{"compound": "NiAl", "space_group": "P213", "method": "LDA", "volume [Å^3/atom]": 12, "measured": "NiAl (Pm-3m): volume = 11.96 Å³/atom (diffraction)"}
{"compound": "Cu2HgGeS2Se2", "space_group": "C2", "method": "HSE06", "volume [Å^3/atom]": 22}
{"compound": "NaO", "space_group": "P63/mmc", "system": "at 4.5 GPa", "method": "SevenNet-0 (machine-learned potential)", "volume [Å^3/atom]": 12, "measured": "NaO (P-62m) at ambient pressure: volume = 12.48 Å³/atom (diffraction)"}
{"compound": "HgNi", "space_group": "Pm-3m", "system": "-2.25% biaxial strain parallel to (001)", "method": "PBEsol", "volume [Å^3/atom]": 15, "measured": "unstrained HgNi (P4/mmm): volume = 13.99 Å³/atom (diffraction)"}
{"compound": "Al3NbNiW", "space_group": "R3m", "method": "HSE06", "volume [Å^3/atom]": 14}
{"compound": "B2MgRh2", "space_group": "I4/mmm", "method": "PBEsol", "volume [Å^3/atom]": 11}
{"compound": "PdSiSn2Sr", "space_group": "I4mm", "method": "HSE06", "volume [Å^3/atom]": 23}
{"compound": "anti-rutile NTi2", "system": "uniaxial strain ∥ [110]: -1.5%", "method": "r2SCAN", "volume [Å^3/atom]": 12, "measured": "unstrained NTi2 (P42/mnm): volume = 12.37 Å³/atom (diffraction)"}